Computed values

Within HSE06+D3, P2S3 (Pmn21) is found to have a unit-cell parameter a of 10.58 Å, a b-axis lattice constant of 5.321 Å and a unit-cell parameter c of 4.555 Å.
The Zn$_{Al}$ defect in AgCuAl$_{2}$Te$_{4}$ (#121) (1 in 8) was studied in r2SCAN, where its unit-cell parameter a equals 6.080 Å, its unit-cell parameter c equals 12.50 Å, its average nearest-neighbor distance at the 4-coordinate dopant site equals 2.652 Å and its relative change in mean atomic volume equals -0.291 %.
Within PBEsol, the Re$_{Mn}$ defect (site 3 of 3) in Mn$_{7}$Fe$_{9}$ (#221) (1 in 14) is found to have a unit-cell parameter a of 5.576 Å, an average nearest-neighbor distance at the 8-coordinate dopant site of 2.454 Å and a relative change in mean atomic volume of 1.461 %.
Within r2SCAN, the Bi$_{Zn}$ defect in chalcopyrite-type ZnGeP$_{2}$ (1 in 10) is found to have a unit-cell parameter a of 5.510 Å, a unit-cell parameter c of 10.79 Å, an average nearest-neighbor distance at the 4-coordinate dopant site of 2.739 Å and a relative change in mean atomic volume of 2.948 %.
defect chalcopyrite CoGa$_{2}$S$_{4}$ was studied in r2SCAN, where its unit-cell parameter a equals 5.275 Å and its unit-cell parameter c equals 10.40 Å. Measurements on it find a = 5.254, c = 10.393 Å (α).
Within r2SCAN+rVV10, the Ag$_{Sn}$ defect in SnSb$_{2}$Te$_{4}$ (#166) (1 in 4) is found to have a unit-cell parameter a of 4.300 Å, a unit-cell parameter c of 41.40 Å, an average nearest-neighbor distance at the 6-coordinate dopant site of 3.016 Å and a relative change in mean atomic volume of -3.126 %.
SnGeSi$_{4}$ (#156) was studied in r2SCAN, where its unit-cell parameter a equals 4.000 Å and its unit-cell parameter c equals 19.71 Å.
1T-HfS2 (P-3m1) was studied in r2SCAN+D3(BJ), where its unit-cell parameter a equals 3.629 Å, its unit-cell parameter c equals 5.878 Å, its density ρ equals 6.008 g/cm3, its average nearest-neighbor distance ⟨d$_{NN}$⟩ equals 2.540 Å and its S–neighbour distance averaged over the 3 closest atoms equals 2.540 Å. When HfS2 (P-3m1) is measured, a = 3.635, c = 5.856 Å and the density is 6.03 g/cm³ (hexagonal, theoretical density).
Heusler HfAu$_{2}$In was studied in r2SCAN, where its unit-cell parameter a equals 6.735 Å. Experimentally, it has a = 6.514 Å (diffraction).
Ti2InN (P63/mmc) was studied in r2SCAN, where its unit-cell parameter a equals 3.070 Å and its unit-cell parameter c equals 14.01 Å. Experiment gives Ti2InN (P63/mmc) a = 3.07, c = 13.97 Å (hexagonal).
Pt$_{2}$Pd (#139) was studied in PBEsol, where its unit-cell parameter a equals 2.762 Å and its unit-cell parameter c equals 11.68 Å.
Within HSE06, LiC2HO2 (P-1) is found to have a unit-cell parameter a of 3.383 Å, a b-axis lattice constant of 4.977 Å, a unit-cell parameter c of 7.484 Å, a density ρ of 1.766 g/cm3, an average nearest-neighbor distance ⟨d$_{NN}$⟩ of 1.312 Å and a minimum interatomic distance of 1.083 Å. In experiments on it, a = 3.339, b = 4.93, c = 7.474 Å (120 K, X-ray diffraction, on the paper's own axes).
LuZn$_{2}$ (#74) was studied in r2SCAN, where its unit-cell parameter a equals 4.359 Å, its b-axis lattice constant equals 6.828 Å, its unit-cell parameter c equals 7.460 Å, its density ρ equals 9.147 g/cm3, its average nearest-neighbor distance ⟨d$_{NN}$⟩ equals 2.671 Å and its minimum interatomic distance equals 2.515 Å.
Within r2SCAN, NaLiTa$_{2}$S$_{4}$ (#164) is found to have a unit-cell parameter a of 3.370 Å, a unit-cell parameter c of 13.55 Å, a density ρ of 6.481 g/cm3, an average nearest-neighbor distance ⟨d$_{NN}$⟩ of 2.539 Å and a minimum interatomic distance of 2.494 Å.
Sn substituting for Al (site 5 of 8) in Al2PAs (P3m1) (1 in 32) was studied in r2SCAN, where its unit-cell parameter a equals 3.951 Å, its unit-cell parameter c equals 25.91 Å, its average nearest-neighbor distance at the 4-coordinate dopant site equals 2.598 Å and its relative change in mean atomic volume equals 0.891 %.
Within r2SCAN+rVV10, the W$_{Se}$ defect (site 1 of 2) in 3R-GaSe (1 in 14) is found to have a unit-cell parameter a of 3.794 Å, a unit-cell parameter c of 22.45 Å, an average nearest-neighbor distance at the 3-coordinate dopant site of 2.603 Å and a relative change in mean atomic volume of -4.901 %.